- BaAl2S4 [Cccm]: PET-MAD-S 1.6+D3(BJ) (machine-learned potential) heat of formation -1.81 eV/atom
- CdGaAsSe [R3m, No. 160]: DFT-r2SCAN heat of formation -0.56 eV/atom
- CsPtO₆I [P312, No. 149]: DFT-r2SCAN heat of formation -0.80 eV/atom
- NiCu₃ [Cmmm, No. 65]: DFT (LDA) (remark: doubtful: it includes the strain energy of another functional's geometry) heat of formation 0.01 eV/atom
- InGa₂BN₄ [Pm, No. 6]: MACE-MPA-0 (machine-learned potential) heat of formation -0.22 eV/atom
- YAg [P6₃/mmc, No. 194]: DFT-r2SCAN heat of formation -0.12 eV/atom [experimental value: YAg (Pm-3m): formation enthalpy = -53.6 kJ/mol]
- Ta₂HfB₆ [P6/mmm, No. 191]: SevenNet-0 (machine-learned potential) heat of formation -0.83 eV/atom
- Ti5Mo4Al [P4/mmm]: DFT-PBEsol heat of formation -0.16 eV/atom
- LaAg₅F₈ [I4̄m2, No. 119]: DFT-HSE06 heat of formation -1.99 eV/atom
- V₃Ge₂Sn [Imm2, No. 44]: PET-OMat-S (machine-learned potential) (remark: doubtful: it relaxed to a cell whose proportions differ from the given one's by over 8%) heat of formation 0.18 eV/atom
- ScMoCr₄ [F4̄3m, No. 216]: vdW-DF2 (remark: doubtful: it includes the strain energy of another functional's geometry) heat of formation 0.11 eV/atom
- Ca₂Al₂Se₅ [P3̄m1, No. 164]: rVV10 heat of formation -1.33 eV/atom
- HfWCu [P4/nmm, No. 129]: MS-PBEl heat of formation -0.12 eV/atom
- Rh₃In₄ [R3̄m, No. 166]: rSCAN (remark: doubtful: it includes the strain energy of another functional's geometry) heat of formation -0.47 eV/atom
- tetragonal zircon BiVO₄: DFT-r2SCAN heat of formation -2.15 eV/atom
- InPd5As [P4/mmm]: MACE-MPA-0 (machine-learned potential) heat of formation -0.49 eV/atom
- HgBe₃STe₃ [Amm2, No. 38]: DFT-r2SCAN heat of formation -0.46 eV/atom
- ZrTiZn [I4mm]: PET-MAD-S 1.6 (machine-learned potential) heat of formation -0.19 eV/atom
- Ca₂H₂O₂ClBr [P3m1, No. 156]: r2SCAN+rVV10 (remark: doubtful: it includes the strain energy of another functional's geometry) heat of formation -2.34 eV/atom
- TiSTe [C2/m, No. 12]: vdW-DF2 heat of formation -1.06 eV/atom
- Zr₂Ru₃In [P4/mmm, No. 123]: PET-MAD-S 1.6 (machine-learned potential) heat of formation -0.55 eV/atom
- Cu₂CdSnSe₃Te [Cm, No. 8]: optB88-vdW heat of formation -0.31 eV/atom
- Rb2PtH4 [I4/mmm]: DFT (LDA) heat of formation -0.49 eV/atom
- La₂ScRhZn₂ [I4/mmm, No. 139]: r2SCAN+D3(BJ) heat of formation -0.43 eV/atom